crystal & space group & case & theory & remark & result & experimental value \\
\hline
SnGe₅N₈ & F4̄3m, #216 & fixed SnSi₅N₈ cell & DD-PBE0 & - & calculated lowest direct bandgap 4.430 eV & - \\
Mo2RuTe4 & P-1 & - & HSE06 & - & calculated lowest direct bandgap 0.472 eV & - \\
SrI₂ & P6₃/mmc, #194 & - & DSH & - & calculated lowest direct bandgap 3.707 eV & - \\
PbH₃Br & Cmc2₁, #36 & at a pressure of 2.5 GPa & DD-r2SCANH & - & calculated lowest direct bandgap 4.872 eV & - \\
SiBr4 & C2/c & at 8 GPa & GW (G₀W₀@HSE06) & - & calculated lowest direct bandgap 6.384 eV & - \\
Sc2O2Se & Immm & - & GGA-PBEsol & - & calculated lowest direct bandgap 2.571 eV & - \\
C₃I₃N₃ & R3̄c, #167 & - & r2SCAN+rVV10 & - & calculated lowest direct bandgap 2.833 eV & - \\
C₆H₁₆ClN & P31c, #159 & at a pressure of 1.5 GPa & HSE06+D3(BJ) & - & calculated lowest direct bandgap 7.803 eV & - \\
Ba₂HfZrF₁₂ & C222, #21 & (100) biaxial strain, ε_∥ = +1.5%, ε_⊥ = 0 & M08-SO & - & calculated lowest direct bandgap 12.22 eV & - \\
Li₃CuI₄ & Amm2, #38 & - & DSH & - & calculated lowest direct bandgap 5.551 eV & - \\
Si & C2/m, #12 & +2.4% equibiaxial strain in (010) & GW (G₀W₀@PBE) & - & calculated lowest direct bandgap 1.504 eV & unstrained Si (Fd-3m): smallest direct gap = 3.5 eV (298 K, at zone centre) \\
Sn₂SeTe & Cm, #8 & [100] axis strained by +1%, remaining dimensions unchanged & r2SCAN+rVV10 & - & calculated lowest direct bandgap 0.856 eV & - \\
BaMg2Si2O7 & C2/c & -1% uniaxial strain along [100] & GW (G₀W₀@r2SCAN) & - & calculated lowest direct bandgap 7.417 eV & - \\
Na₂ZnSnCl₆ & R3, #146 & fixed Na₂CdSnCl₆ cell & DD-r2SCANH & - & calculated lowest direct bandgap 5.134 eV & - \\
HfTi7N8O4 & Imm2 & - & HSE06 & - & calculated lowest direct bandgap 1.814 eV & - \\
thortveitite-type In2Ge2O7 & C2/m & +3% shear strain between [001] and [010] & Hartree-Fock & - & calculated lowest direct bandgap 12.83 eV & unstrained In2Ge2O7 (C2/m): band gap = 4.43 eV \\
Pb₅HgSeTe₅ & P3m1, #156 & - & HSE06 & - & calculated lowest direct bandgap 1.219 eV; directional harmonic mean hole mass ⟨1/m_h*⟩⁻¹ 1.556 mₑ & - \\
LaInS₂ & R3̄m, #166 & at a pressure of 1.5 GPa & rev-vdW-DF2 & - & calculated lowest direct bandgap 1.950 eV & - \\
wolframite-type MgWO₄ & P2/c, #13 & (001) biaxial strain, ε_∥ = +1%, ε_⊥ = 0 & GW (G₀W₀@r2SCAN) & - & calculated lowest direct bandgap 5.428 eV & unstrained MgWO4 (wolframite, monoclinic, P2/c): band gap = 4.06 eV \\
BaSiO3 & R-3m & +0.75% biaxial strain in the (0001) plane & HSE03 & - & calculated lowest direct bandgap 5.179 eV & - \\
MgGaAlSe2TeS & P1 & - & optB88-vdW & - & calculated lowest direct bandgap 2.009 eV & - \\
W3S2Se2Te2 & P3m1 & at 1 GPa & CAM-B3LYP & doubtful: the step to a band edge, which was taken from another method's bands, may not hold here & calculated lowest direct bandgap 4.580 eV & - \\
Pb₃Cd₂Se₅ & R3̄m, #166 & - & HSE06 & - & calculated lowest direct bandgap 1.120 eV & - \\
HfSnS4 & C2/m & +1.5% biaxial strain in the (100) plane & HSE06+D3 & - & calculated lowest direct bandgap 1.516 eV; E_strained − E_unstrained 4.862 meV per atom; mean in-plane stress (negative in compression) 2.215 GPa & - \\
C₄H₄O₂ & P2₁, #4 & - & DD-RSH-CAM & - & calculated lowest direct bandgap 7.532 eV & - \\
PbHfS₃ & R3c, #161 & (0001) biaxial strain, ε_∥ = -2.4%, ε_⊥ = 0 & HSE06 & - & calculated lowest direct bandgap 1.939 eV; directional harmonic mean hole mass ⟨1/m_h*⟩⁻¹ 0.595 mₑ; mean in-plane stress (negative in compression) -5.393 GPa & - \\
ferroelectric LiTaO3 & R3c & -1% uniaxial strain along [1-100] & HSE06 & - & calculated lowest direct bandgap 5.330 eV; directional harmonic mean hole mass ⟨1/m_h*⟩⁻¹ 2.417 mₑ; E_strained − E_unstrained 0.824 meV per atom; uniaxial stress (+ tensile, − compressive) -2.216 GPa & unstrained LiTaO3 (R3c): smallest direct gap = 4.9 eV (298 K) \\
WMoO₆ & - & two-dimensional crystal & GGA-PBEsol & - & calculated lowest direct bandgap 2.123 eV & - \\
In₇Te₁₀ & R32, #155 & at a pressure of 4.5 GPa & HSE06 & - & calculated lowest direct bandgap 1.694 eV & - \\
HfHgS₂ & R3̄m, #166 & - & B3PW91 & - & calculated lowest direct bandgap 1.274 eV & - \\
SrNbNO₂ & Ima2, #46 & - & revPBE0 & - & calculated lowest direct bandgap 3.617 eV & SrNbNO2 (perovskite, I4/mcm): band gap = 1.8 eV (powder, UV-vis diffuse reflectance spectroscopy) \\
Sc₂SnGeSb₂Te₈ & Pm, #6 & - & HSE06 & - & calculated lowest direct bandgap 0.772 eV & - \\